{"compound": "Au3Sn2Bi2", "space_group": "C2/m, No. 12", "method": "DFT-r2SCAN", "a [Å]": 12.85, "lattice parameter b [Å]": 4.369, "cell parameter along the c axis [Å]": 7.530, "lattice angle β of the conventional cell [°]": 120.4}
{"compound": "Ca4Au5Si3", "space_group": "Cm", "system": "Sb substituting for Si (site 3 of 3), 1 in 9", "method": "DFT-r2SCAN", "a [Å]": 10.61, "lattice parameter b [Å]": 4.477, "cell parameter along the c axis [Å]": 10.64, "average distance from the dopant site to its 4 nearest neighbors [Å]": 2.816, "atomic volume change ΔΩ/Ω_0 [%]": 1.808}
{"compound": "V3GaC", "space_group": "Cmcm, No. 63", "system": "B atom occupying a C lattice site, 1-in-6 replacement", "method": "DFT-r2SCAN", "a [Å]": 2.986, "lattice parameter b [Å]": 10.13, "cell parameter along the c axis [Å]": 7.965, "average distance from the dopant site to its 6 nearest neighbors [Å]": 2.062, "atomic volume change ΔΩ/Ω_0 [%]": 0.477}
{"compound": "HfTi4C2N3", "space_group": "I4mm", "system": "Zr substituting for Hf, 1 in 5", "method": "DFT-r2SCAN", "a [Å]": 3.072, "cell parameter along the c axis [Å]": 21.80, "average distance from the dopant site to its 6 nearest neighbors [Å]": 2.217, "atomic volume change ΔΩ/Ω_0 [%]": 0.210}
{"compound": "Ti5B6", "space_group": "Cmmm", "system": "Zr substituting for Ti (site 3 of 3), 1 in 20", "method": "DFT-r2SCAN", "a [Å]": 3.048, "lattice parameter b [Å]": 22.35, "cell parameter along the c axis [Å]": 3.280, "average distance from the dopant site to its 7 nearest neighbors [Å]": 2.446, "atomic volume change ΔΩ/Ω_0 [%]": 1.454}
{"compound": "CdO", "space_group": "Pmmn, No. 59", "method": "DFT-r2SCAN", "remark": "doubtful", "a [Å]": 3.746, "lattice parameter b [Å]": 11.39}
{"compound": "Sc6GeS5", "space_group": "C2/m, No. 12", "method": "DFT-r2SCAN", "a [Å]": 6.448, "lattice parameter b [Å]": 11.18, "cell parameter along the c axis [Å]": 6.449, "density [g/cm3]": 3.809, "average distance from each atom to its closest neighbor [Å]": 2.629, "lattice angle β of the conventional cell [°]": 109.4}
{"compound": "Cd5HgSe6", "space_group": "Cm, No. 8", "system": "I atom occupying a Se lattice site (site 4 of 6), 1-in-18 replacement", "method": "DFT-r2SCAN", "a [Å]": 16.17, "lattice parameter b [Å]": 4.393, "cell parameter along the c axis [Å]": 10.43, "average distance from the dopant site to its 4 nearest neighbors [Å]": 3.039, "atomic volume change ΔΩ/Ω_0 [%]": 2.632}
{"compound": "AlB2", "space_group": "P6/mmm, No. 191", "system": "Ga atom occupying a B lattice site, 1-in-48 replacement", "method": "DFT-r2SCAN", "a [Å]": 3.020, "cell parameter along the c axis [Å]": 3.291, "average distance from the dopant site to its 3 nearest neighbors [Å]": 1.963, "atomic volume change ΔΩ/Ω_0 [%]": 2.520}
{"compound": "PtPd9Sn2", "space_group": "P4/mmm, No. 123", "system": "Cd atom occupying a Sn lattice site, 1-in-4 replacement", "method": "DFT-r2SCAN", "a [Å]": 3.986, "cell parameter along the c axis [Å]": 11.80, "average distance from the dopant site to its 12 nearest neighbors [Å]": 2.823, "atomic volume change ΔΩ/Ω_0 [%]": -0.233}
{"compound": "TiNbCo4Al2", "space_group": "P-4m2, No. 115", "system": "Zr atom occupying a Nb lattice site, 1-in-4 replacement", "method": "DFT-r2SCAN", "a [Å]": 3.545, "cell parameter along the c axis [Å]": 8.086, "average distance from the dopant site to its 12 nearest neighbors [Å]": 2.681, "atomic volume change ΔΩ/Ω_0 [%]": 0.869}
{"compound": "InGa7Sb8", "space_group": "Pmm2", "method": "DFT-PBEsol", "a [Å]": 4.361, "lattice parameter b [Å]": 8.739, "cell parameter along the c axis [Å]": 12.30}
{"compound": "ScAl4N5", "space_group": "Imm2, No. 44", "method": "DFT-HSE06", "a [Å]": 5.439, "lattice parameter b [Å]": 15.94, "cell parameter along the c axis [Å]": 3.150, "density [g/cm3]": 3.326, "average distance from each atom to its closest neighbor [Å]": 1.907, "mean Sc–neighbor distance (4 nearest neighbors) [Å]": 2.071}
{"compound": "NiCuSn6", "space_group": "R-3, No. 148", "method": "DFT-r2SCAN", "a [Å]": 6.236, "cell parameter along the c axis [Å]": 16.38}
{"compound": "ScNi2B", "space_group": "P3212", "system": "Fe substituting for Ni, 1 in 18", "method": "DFT-r2SCAN", "a [Å]": 4.864, "cell parameter along the c axis [Å]": 7.047, "average distance from the dopant site to its 2 nearest neighbors [Å]": 1.895, "atomic volume change ΔΩ/Ω_0 [%]": -0.121}
{"compound": "In5Al3As8", "space_group": "R3m, No. 160", "method": "DFT-r2SCAN", "a [Å]": 4.201, "cell parameter along the c axis [Å]": 82.51}
{"compound": "CsAlTe2", "space_group": "I4/mcm, No. 140", "system": "Mg atom occupying an Al lattice site, 1-in-8 replacement", "method": "DFT-r2SCAN", "a [Å]": 9.186, "cell parameter along the c axis [Å]": 7.239, "average distance from the dopant site to its 4 nearest neighbors [Å]": 2.825, "atomic volume change ΔΩ/Ω_0 [%]": 0.352}
{"compound": "Ca2NiC2", "space_group": "P-3m1, No. 164", "method": "DFT-PBEsol", "a [Å]": 4.427, "cell parameter along the c axis [Å]": 4.943, "density [g/cm3]": 3.223, "average distance from each atom to its closest neighbor [Å]": 1.936, "minimum atomic pair distance r_min [Å]": 1.333}
{"compound": "Ba3NiO4", "space_group": "R-3c, No. 167", "system": "As atom occupying an O lattice site (next to 1 Ni), 1-in-16 replacement", "method": "DFT-HSE06", "a [Å]": 7.940, "cell parameter along the c axis [Å]": 17.03, "mean shortest interatomic distance from the doping site [Å]": 2.124, "atomic volume change ΔΩ/Ω_0 [%]": 4.804}
{"compound": "Cd3Hg2S2Te3", "space_group": "Cm", "method": "DFT-r2SCAN", "a [Å]": 23.23, "lattice parameter b [Å]": 4.466, "cell parameter along the c axis [Å]": 6.237, "density [g/cm3]": 6.313, "average distance from each atom to its closest neighbor [Å]": 2.673, "lattice angle β of the conventional cell [°]": 105.5}
{"compound": "In2GaAs2Sb", "space_group": "Pmm2, No. 25", "method": "DFT-r2SCAN", "a [Å]": 4.311, "lattice parameter b [Å]": 4.329, "cell parameter along the c axis [Å]": 18.40}
{"compound": "Cd2HgO3", "space_group": "R-3m, No. 166", "system": "Tl atom occupying a Cd lattice site, 1-in-8 replacement", "method": "DFT-r2SCAN", "a [Å]": 3.437, "cell parameter along the c axis [Å]": 27.02, "average distance from the dopant site to its 6 nearest neighbors [Å]": 2.345, "atomic volume change ΔΩ/Ω_0 [%]": 1.725}
{"compound": "Ir2NiO6", "space_group": "P4_2/mnm, No. 136", "method": "DFT-r2SCAN", "a [Å]": 4.456, "cell parameter along the c axis [Å]": 9.283, "density [g/cm3]": 9.713, "average distance from each atom to its closest neighbor [Å]": 1.925, "minimum atomic pair distance r_min [Å]": 1.918}
{"compound": "Ba4Au2O", "space_group": "I4/mmm", "method": "DFT-r2SCAN", "a [Å]": 5.278, "cell parameter along the c axis [Å]": 16.85, "density [g/cm3]": 6.785, "average distance from each atom to its closest neighbor [Å]": 2.910, "mean Ba–neighbor distance (2 nearest neighbors) [Å]": 2.876}
{"compound": "Cs2SeF2Cl4", "space_group": "I4/mmm", "system": "Bi substituting for Se, 1 in 4", "method": "DFT-r2SCAN", "a [Å]": 7.154, "cell parameter along the c axis [Å]": 10.35, "average distance from the dopant site to its 2 nearest neighbors [Å]": 2.142, "atomic volume change ΔΩ/Ω_0 [%]": 1.248}
{"compound": "In2Al4As3Sb3", "space_group": "Cm", "system": "Ga substituting for Al (site 1 of 4), 4.17% Ga", "method": "DFT-HSE06", "a [Å]": 22.27, "lattice parameter b [Å]": 4.281, "cell parameter along the c axis [Å]": 7.417, "average distance from the dopant site to its 4 nearest neighbors [Å]": 2.576, "atomic volume change ΔΩ/Ω_0 [%]": -0.025}
{"compound": "Ba2In5Al3", "space_group": "P-4m2", "method": "DFT-r2SCAN", "a [Å]": 4.842, "cell parameter along the c axis [Å]": 11.75}
{"compound": "TiIrGa5", "space_group": "P4/mmm, No. 123", "method": "DFT-r2SCAN", "a [Å]": 4.168, "cell parameter along the c axis [Å]": 6.508}
{"compound": "1T-ZrTe2", "space_group": "P-3m1, No. 164", "system": "Cu atom occupying a Zr lattice site, 1-in-9 replacement", "method": "rVV10", "a [Å]": 4.008, "cell parameter along the c axis [Å]": 6.657, "average distance from the dopant site to its 6 nearest neighbors [Å]": 2.915, "atomic volume change ΔΩ/Ω_0 [%]": -1.153}
{"compound": "LuFe4Ge2", "system": "(100) film, about 10 Å thick", "method": "DFT-PBEsol", "a [Å]": 3.755, "lattice parameter b [Å]": 7.033, "average distance from each atom to its closest neighbor [Å]": 2.373, "thickness between the outermost atoms [Å]": 10.27}
{"compound": "Ba2Nb5O9", "space_group": "P4/mmm", "method": "DFT-r2SCAN", "a [Å]": 4.179, "cell parameter along the c axis [Å]": 12.25, "measured": "a = 4.17, c = 12.228 Å (diffraction)"}
{"compound": "In3Al5P8", "space_group": "R3m, No. 160", "method": "DFT-r2SCAN", "a [Å]": 3.984, "cell parameter along the c axis [Å]": 78.23}